Calculated properties

Zn5HgSe3Te3 (P3m1); HSE12; calculated direct gap Eg,dir: 1.510 eV; median energy of optical transitions: 5.782 eV
ScSbS (P4/nmm), on the lattice of ScAsS; optPBE-vdW (remark: doubtful: the k-mesh, or the interpolation on it, may be too coarse); near-Fermi-level density of states (DOS, window half-width ≈ 0.2 eV): 0.092 states/eV per atom
KLiCrO4 (I-4); HSE03; calculated direct gap Eg,dir: 4.378 eV; hole effective mass (harmonic mean over directions): 5.604 m0
Ag2Pd2SbAs (P4mm); HISS; average volume per atom: 18.0 Å³/atom
WPd2NiGe2 (P-4m2); DFT (r2SCAN); formation energy from the elements: -0.03 eV/atom
TaTi5C4 (P3m1); vdW-DF-C09; net spin moment: 0.05 μ_B/atom
CuCN (cuprous cyanide) (P6mm), on the lattice of AuCN; rev-vdW-DF2; conduction-band effective mass: 0.42 m0
HfSnO4 (P-4m2), at 9 GPa; PET-MAD-S 1.6 (machine-learned potential); average volume per atom: 10.8 Å³/atom
Co3RuAg6Cu6 (Pm); hybrid DFT (HSE06); near-Fermi-level density of states (DOS, window half-width ≈ 0.4 eV): 0.289 states/eV per atom; DOS spin polarization near EF: -18.54 %; largest atomic spin magnetic moment: 2.304 μB
Ba3Mg6Pt3Ag2Au (Fmm2), +1.5% biaxial strain in the (010) plane; DFT (r2SCAN) (remark: doubtful: the average over energy may be far from the value at the Fermi level itself, and can even change the other way); near-Fermi-level density of states (DOS, window half-width ≈ 0.4 eV): 0.421 states/eV per atom
Co3Zn2Ge (P-3m1); PET-OMat-S (machine-learned potential); minimum optical phonon frequency ω_min at the Γ point (imaginary modes negative): 141.0 1/cm
Mg5PdIn (P4/mmm); DFT (r2SCAN); near-Fermi-level density of states (DOS, window half-width ≈ 0.2 eV): 0.328 states/eV per atom
monoclinic BaBiO3 (C2/m); DFT (PBEsol); a: 10.59 Å; unit-cell edge length b: 6.126 Å; unit-cell parameter c: 6.188 Å; D_calc: 7.992 g/cm^3; mean nearest-neighbor separation: 2.257 Å; angle β between the conventional lattice vectors a and c: 125.3 degrees [measured: a = 6.182, b = 6.136, c = 8.663 Å (monoclinic distorted perovskite, ceramic, 300 K, X-ray powder diffraction, on the paper's own axes); BaBiO3 (orthorhombic): density 7.88 g/cm³]
In4Te2SeS (R3m); PET-OMat-S+D3(BJ) (machine-learned potential); single-crystal elastic constant C44: 11.81 GPa; Voigt-Reuss-Hill Poisson ratio ν_VRH: 0.275
FeSiO3 (iron(II) metasilicate) (Pmma); r²SCAN+rVV10; average volume per atom: 12.1 Å³/atom [measured: FeSiO3 (Pbca): volume 10.94 Å³/atom (diffraction)]
TaRuAgAl (F-43m); DFT (PBEsol); average volume per atom: 15.5 Å³/atom
SrZrO3 (strontium zirconium oxide) (Pnma), +2.4% uniaxial strain along [100]; rigid-ion Morse (force field); average volume per atom: 14.2 Å³/atom [measured: unstrained SrZrO3 (Pnma): volume 13.79 Å³/atom (diffraction)]
ordered Zn4Al0.5Ga0.5 (C2/m); DFT (PBEsol); near-Fermi-level density of states (DOS, window half-width ≈ 0.2 eV): 0.291 states/eV per atom
SrPdSn3 (I4mm); PET-OMat-S (machine-learned potential); formation energy from the elements: -0.58 eV/atom
Ta3RhFe2Al3 (P-62m), on the lattice of Hf3RhFe2Al3; DFT (r2SCAN); near-Fermi-level density of states (DOS, window half-width ≈ 0.2 eV): 0.571 states/eV per atom; DOS spin polarization near EF: -2.05 %; Hill shear modulus: 62.05 GPa; VRH Young's modulus: 157.8 GPa; single-crystal elastic constant C11: 189.2 GPa; single-crystal elastic constant C12: 60.21 GPa
Ru2IrO6 (P-3m1), +1.6% biaxial strain in the (0001) plane; DFT (r2SCAN); a: 3.500 Å; unit-cell parameter c: 8.152 Å; D_calc: 9.413 g/cm^3; mean nearest-neighbor separation: 2.058 Å; shortest Ru–neighbor distance in the first coordination shell: 2.055 Å; maximum first-shell bond length around ruthenium: 2.132 Å
CsNa2P (R-3m); DFT (PBEsol); calculated band gap: 0.25 eV
BaBi2 (C2/m); DFT (PBEsol); Hill shear modulus: 12.71 GPa; VRH Young's modulus: 33.65 GPa; energy relative to the P21/m phase: 66.19 meV atom⁻¹; Voigt-Reuss-Hill Poisson ratio ν_VRH: 0.324; polycrystalline longitudinal elastic wave velocity vl: 2.458 km s⁻¹; transverse acoustic velocity vT in polycrystalline form: 1.254 km s⁻¹
BaCoSn3 (I4mm); PBEsol+DMFT; maximum dynamically screened moment of a d shell in the paramagnetic state: 0.209 μB; max. instantaneous d moment: 1.383 μB; mass enhancement m*/m: 1.306
Zr2V2B3 (C2/m), +1% biaxial strain in the (010) plane; DFT (PBEsol); near-Fermi-level density of states (DOS, window half-width ≈ 0.2 eV): 0.684 states/eV per atom; energy relative to the unstrained structure: 2.214 meV atom⁻¹; average in-plane stress (tensile positive): 2.655 GPa
La2Y3LuO9 (P3m1); optPBE-vdW; conduction-band effective mass: 1.06 m0
Ca4N2HBr (R-3m); TASK; conduction-band effective mass: 0.82 m0
InGaO3 (Cmc21); HSE06+BSE; n_BSE(589 nm): 2.016
Ba2Fe2O5 (dibarium ferrite) (P4/mmm); DFT (r2SCAN) (remark: not the ground state); average volume per atom: 14.3 Å³/atom
NaBaSnNbO6 (F-43m); MACE-MPA-0 (machine-learned potential) (remark: without LO-TO splitting); top zone-centre optical mode: 781 1/cm
CaTl2MoWO8 (R3m); DFT (PBEsol); conduction-band effective mass: 2.03 m0
MgZn3S3Te (P3m1); DFT (r2SCAN); average volume per atom: 22.5 Å³/atom